Within r²SCAN, LuGe₃ (Cmcm) is found to have a formation energy from the elements of -0.41 eV per atom. NbV₄Ni (F4̄3m) was studied in r²SCAN, where its crystal density equals 7.040 g/cm^3, its mean NN distance equals 2.582 angstrom, its lattice parameter a equals 6.947 angstrom and its ⟨dNN⟩ (Ni site, 16-fold coordination) equals 2.914 angstrom. MgTl₂CdF₆ (P4/mmm) was studied in GGA-PBEsol (remark: doubtful), where its orientationally averaged effective hole mass (harmonic average) equals 0.860 mₑ. MnPtCoGe (F-43m) was studied in r2SCAN+SOC, where its magnetic moment equals 1.49 Bohr magnetons per atom. Within vdW-DF2, BePb₃S₄ (I4̄2m) is found to have a CBM effective mass of 1.01 mₑ. FeTi₂Si₂ (C2/m) (-3% biaxial strain in the (001) plane) was studied in r²SCAN, where its density of states within about 0.2 eV of the Fermi energy equals 0.470 states/eV per atom, its strain energy Es equals 31.96 meV/atom and its average in-plane stress (σxx + σyy)/2 (tensile > 0) equals -12.66 GPa. Within PBEsol+D3(BJ), Cs₂KHTe₂O₈ (C2/m) (remark: doubtful: it includes the strain energy of another functional's geometry) is found to have a formation energy from the elements of -1.36 eV per atom. TiNiAl6 (C2/m) was studied in EAM (force field) (remark: doubtful: it relaxed to a cell whose proportions differ from the given one's by over 8%), where its volume equals 16.2 Å3/atom. Within r2SCAN+D4, C₃H₁₂GaN (R3m) (at 6 GPa) is found to have a volume of 7.1 Å3/atom. Experimentally, C3H12GaN (R3m) at ambient pressure has a volume of 9.78 Å³/atom (150 K, diffraction). Within GGA-PBEsol, BaAg₂GeSi (I4mm) is found to have a formation energy from the elements of -0.35 eV per atom. Within HSE, Sr₃Y₂Cu₂O₅Se₂ (I4/mmm) (on the lattice of Sr3Sc2Cu2O5Se2) is found to have a theoretical band gap of 2.44 eV. Rb₂SnH₅F (I4mm) was studied in HSE, where its theoretical lowest direct band-gap energy E_dir equals 3.203 eV, its Voigt–Reuss–Hill shear modulus equals 6.32 GPa, its polycrystalline Young's modulus (Hill) equals 16.47 GPa, its elastic stiffness constant C11 equals 24.53 GPa, its elastic stiffness constant C12 equals 10.63 GPa and its elastic stiffness constant C13 equals 8.99 GPa.